First-principles data

Task: estimate the HSE06 result for monoclinic ordered Cs0.75Rb0.25Br2 [Cm, monoclinic].
Answer: volume 47 Å³/atom

Q: What does GFN1-xTB (tight binding) give for Ga2AlP2As [Cm] (+1.6% uniaxial strain along [100])?
A: The volume is 23 Å³/atom.

Task: estimate the MACE-MPA-0 (machine-learned potential) result for trigonal GaAlWO6 [P-31c, trigonal].
Answer: volume 10 Å³/atom

Task: estimate the LDA result for monoclinic AlGa5Te6 [Cm, monoclinic].
Answer: volume 29 Å³/atom

Task: estimate the WC result for tetragonal CaTiGa [P4/nmm, tetragonal].
Answer: volume 22 Å³/atom

Task: estimate the HSE06 result for orthorhombic FeZn2 [Cmcm, orthorhombic].
Answer: volume 14 Å³/atom

Q: What does rMS-RPBEl give for orthorhombic ScPtZn [Cmcm, orthorhombic]?
A: The volume is 17 Å³/atom.

Task: estimate the HISS result for cubic MnAu2Ga [Fm-3m, cubic] (ε_[110] = +1.2%, uniaxial).
Answer: volume 17 Å³/atom

Task: estimate the r²SCAN+rVV10 result for LiZnSbO4 [I-4].
Answer: volume 13 Å³/atom

Task: estimate the rMS-RPBEl result for ScInZr2N4 [Cmmm].
Answer: volume 12 Å³/atom

Task: estimate the r²SCAN+D3(BJ) result for orthorhombic SrIn5Pd2 [Immm, orthorhombic].
Answer: volume 23 Å³/atom

Q: What does LDA give for rhombohedral NaAg2ScCl6 [R-3, rhombohedral]?
A: The volume is 22 Å³/atom.

Q: What does PBEsol give for cubic Ba2LuPO6 [Fm-3m, cubic]?
A: The volume is 12 Å³/atom.

Q: What does PBEsol+D3(BJ) give for rhombohedral MgHg4S4Se [R3m, rhombohedral]?
A: The volume is 25 Å³/atom.

Task: estimate the HSE06 result for tetragonal Au3In [I4/mmm, tetragonal].
Answer: volume 18 Å³/atom
In experiments on Au3In (Pmmn), the volume is 17.98 Å³/atom (diffraction).

Q: What does MS-PBEl give for trigonal Cs3Bi2Cl9 [P-3m1, trigonal]?
A: The volume is 39 Å³/atom.

Task: estimate the HSE06 result for trigonal CdHgZn2Se4 [P3m1, trigonal] (pressurized to 2 GPa).
Answer: volume 25 Å³/atom

Task: estimate the PBEsol result for hexagonal Sc3O [P63/mcm, hexagonal].
Answer: volume 18 Å³/atom

Q: What does r²SCAN+SOC give for trigonal Sn2PbSi [P3m1, trigonal]?
A: The volume is 32 Å³/atom.

Task: estimate the SevenNet-l3i5 (machine-learned potential) result for orthorhombic GaAl3Sb3As [Pmm2, orthorhombic] (-0.75% equibiaxial strain in (100)).
Answer: volume 28 Å³/atom

Task: estimate the PET-OMAD-S (machine-learned potential) result for rhombohedral NaPt2Se3 [R-3m, rhombohedral].
Answer: volume 22 Å³/atom

Task: estimate the PET-OMat-S (machine-learned potential) result for NbRh2Zn [I4/mmm].
Answer: volume 15 Å³/atom

Q: What does r²SCAN+SOC give for tetragonal ScHf2Cu3 [P4/mmm, tetragonal]?
A: The volume is 17 Å³/atom.

Task: estimate the PET-OMat-S (machine-learned potential) result for triclinic FeN4 [P-1, triclinic] (-3% equibiaxial strain in (001)).
Answer: volume 7 Å³/atom